Q: What does PBE give for Hf2Ti2VN5 in C2/m, #12 (+1% (001) biaxial strain)?
A: The N(E) within ~0.2 eV of EF is 0.384 states/eV per atom.

Task: estimate the PBEsol result for Mn2ZnAl in P4/mmm, #123 ([110]–[001] shear strain: +0.75%).
Answer: average nearest-neighbor distance 2.577 Å, shortest center-to-vertex distance in the Mn coordination polyhedron 2.576 Å and distance from manganese to the furthest atom in its first coordination sphere 2.711 Å

Task: estimate the SevenNet-l3i5 (machine-learned potential) result for ZrWMo2N4 in P-3m1, #164.
Answer: G_VRH 97.87 GPa, E_Hill 271.1 GPa, elastic stiffness coefficient c11 477.1 GPa, elastic stiffness coefficient c12 305.7 GPa, elastic stiffness coefficient c13 345.8 GPa and elastic stiffness coefficient c33 666.9 GPa

Task: estimate the PBE+D3(BJ) result for In9Ga3Se6TeS5 in P31m, #157.
Answer: electron band mass 0.11 m_0

Task: estimate the HSE06@PBE result for ordered GaSe0.5S0.5 in P-6m2, #187 (ordered, space group P-6m2, 0% unlike pairs).
Answer: theoretical E_gap 1.86 eV

Q: What does PBE give for LiNbO2 in P63/mmc (-2.4% uniaxial strain along [0001])?
A: The theoretical lowest direct band-gap energy E_dir is 1.536 eV.

Task: estimate the GFN1-xTB (tight binding) result for Ge3C in P-4m2, #115 (+2% [100] uniaxial strain, lateral dimensions fixed).
Answer: theoretical E_gap 0.00 eV

Task: estimate the LDA result for C15 Laves phase BaPd2 in Fd-3m, #227 (remark: doubtful).
Answer: N(E) within ~0.2 eV of EF 0.221 states/eV per atom

Task: estimate the PBE result for InAlN2 in Pmn21 (at 3 GPa).
Answer: distance from indium to the furthest atom in its first coordination sphere 2.182 Å and ΔV/V0 -1.888 %

Q: What does MACE-MPA-0 (machine-learned potential) give for GePb9 in R3m, #160?
A: The formation enthalpy is 0.30 eV/atom.

Task: estimate the HSE06@PBE result for ordered In0.4Ga0.4Al0.2N in C2221, #20 (-1% uniaxial deformation along [010]).
Answer: theoretical E_gap 1.68 eV

Task: estimate the PBEsol result for Pd3Ni5 in P2/m, #10 ([100]–[010] shear strain: +1.5%).
Answer: magnetic moment per atom 0.56 μB/atom

Q: What does PBE give for TiWO5 in Pmn21, #31 (-0.75% (100) biaxial strain)?
A: The electron band mass is 0.70 m_0.

Task: estimate the PET-MAD-S 1.6 (machine-learned potential) result for Ga2Al3P4As in R3m.
Answer: softest optical mode frequency at q = 0 (negative if unstable) 56.07 cm^-1

Task: estimate the PBEsol result for ScTaO4 in Pmn21.
Answer: B0 112 GPa

As measured, LaBa3Ru2O9 (P63/mmc) has an ordered moment of 1.4 μB (6-layer polytype, for Ru, 1.6 K, neutron powder diffraction).
Q: What does r2SCAN give for hexagonal perovskite LaBa3Ru2O9?
A: The maximum atom-resolved spin moment is 1.390 μB.

Q: What does HSE06@PBE give for AsTaF8 in Cmmm, #65 (at 1.5 GPa)?
A: The theoretical lowest direct band-gap energy E_dir is 4.425 eV.

Q: What does PBE+D3(BJ) give for copper indium oxide in P4mm, #99?
A: The N(E) within ~0.2 eV of EF is 0.295 states/eV per atom and the Fermi velocity averaged over the Fermi surface is 5.752 10⁵ m/s.

Q: What does PBE give for Li2Cr3TeO8 in R-3m, #166 (+2.25% (10-10) biaxial strain)?
A: The magnetic moment per atom is 0.57 μB/atom.

Task: estimate the PBE result for ordered In0.5Al0.5As0.75P0.25 in P1, #1.
Answer: volume per atom 25.6 Å³ per atom

When unstrained BP (F-43m) is measured, the density is 2.89 g/cm³.
Task: estimate the PBEsol result for zinc-blende BP in F-43m (-2.4% biaxial strain in the (110) plane).
Answer: D_calc 3.130 g/cm3, average nearest-neighbor distance 1.919 Å, shortest center-to-vertex distance in the B coordination polyhedron 1.919 Å, distance from boron to the furthest atom in its first coordination sphere 1.943 Å and ε⊥ (normal to the (110) plane) 0.737 %

Q: What does PBE give for α-trizinc divanadate (+1.6% (100) biaxial strain) (remark: doubtful)?
A: The electron band mass is 3.60 m_0.

In experiments on GaAs (F-43m), the volume is 22.59 Å³/atom (diffraction).
Q: What does r2SCAN+D3(BJ) give for zinc-blende gallium monoarsenide in F-43m, #216?
A: The volume per atom is 22.6 Å³ per atom.

Task: estimate the GLLB-SC result for AlPO4 in I-4 (-0.75% biaxial strain in the (001) plane).
Answer: theoretical lowest direct band-gap energy E_dir 10.40 eV

Task: estimate the PBE result for Pb7S4Se3 in R-3m, #166 (+2.25% uniaxial deformation along [0001]).
Answer: average transverse strain -0.728 %

Task: estimate the PBE result for AsTe in Fm-3m, #225.
Answer: length of lattice vector a 5.935 Å, D_calc 6.435 g/cm3 and average nearest-neighbor distance 2.967 Å

Q: What does LDA give for ordered Hf0.25Zr0.75O2 in Immm, #71?
A: The reciprocal of the direction-averaged inverse hole effective mass is 1.992 m_0.

In the lab, Mn (I-43m) shows a Poisson's ratio of 0.24 (polycrystal, derived from measured elastic moduli). In the lab, Mn (γ) shows an ordered moment of 2.3 μB (for Mn, antiferromagnetic state).
Q: What does PW91 give for elemental manganese in Im-3m, #229 (remark: not the ground state)?
A: The elastic stiffness coefficient c12 is 241.8 GPa, the elastic stiffness coefficient c44 is 130.2 GPa, the maximum atom-resolved spin moment is 0.860 μB and the Poisson's ratio (Hill) is 0.406.

Task: estimate the r2SCAN result for Fe3Co10Ni in P3m1.
Answer: magnetic moment per atom 1.84 μB/atom

Task: estimate the TPSS result for HfZr2NbO8 in C222, #21 (remark: doubtful).
Answer: N(E) within ~0.4 eV of EF 0.325 states/eV per atom

Task: estimate the PBE result for ordered Hf0.5Zr0.25Ti0.25O2 in C222, #21 (+1.2% (001) biaxial strain).
Answer: theoretical lowest direct band-gap energy E_dir 2.989 eV

Task: estimate the HSE03 result for sodium manganese(III) oxide in P-1, #2 (at 4.5 GPa).
Answer: magnetic moment per atom 0.00 μB/atom